Benchmark for Ba2GaHP4O14 (P-1)

### Volume
| source | value | notes |
|---|---|---|
| r2SCAN meta-GGA | 12.64 Å³/atom | calculated |
| r²SCAN+rVV10 | 12.39 Å³/atom | calculated |
| measured | 12.57 Å³/atom | 295 K, diffraction |